Simulation summary

According to GW (G0W0@PBEsol), trigonal HfZrPtS$_6$ (P3m1) has a calculated band gap E$_g$ of 1.39 eV.
As measured, SnSSe (alloy, P-3m1) has a band gap of 1.59 eV (nanostructure, diffuse reflectance). At the rVV10 level, orthorhombic SnSSe (Pmn2$_1$) shows a calculated band gap E$_g$ of 0.35 eV.
According to HSE06, rhombohedral Sr$_2$Al$_3$Ge (R$\bar{3}$m) (with the lattice vectors of Sr$_2$Al$_3$Sn) has a calculated band gap E$_g$ of 0.00 eV.
According to HSE06, HfNBr (P4/nmm) has a calculated band gap E$_g$ of 3.34 eV.
According to HLE16, Sr2Si2AsP3 (C2) has a calculated band gap E$_g$ of 1.77 eV.
According to optPBE-vdW, tetragonal Sr$_2$IrGaN (P4/mmm) has a calculated band gap E$_g$ of 0.00 eV.
According to evGW0@r2SCAN, orthorhombic ScGa$_2$AlN$_4$ (Cmmm) has a calculated band gap E$_g$ of 1.50 eV.
At the rSCAN level, rhombohedral Au$_3$TaSSe$_3$ (R3m) shows a calculated band gap E$_g$ of 0.65 eV.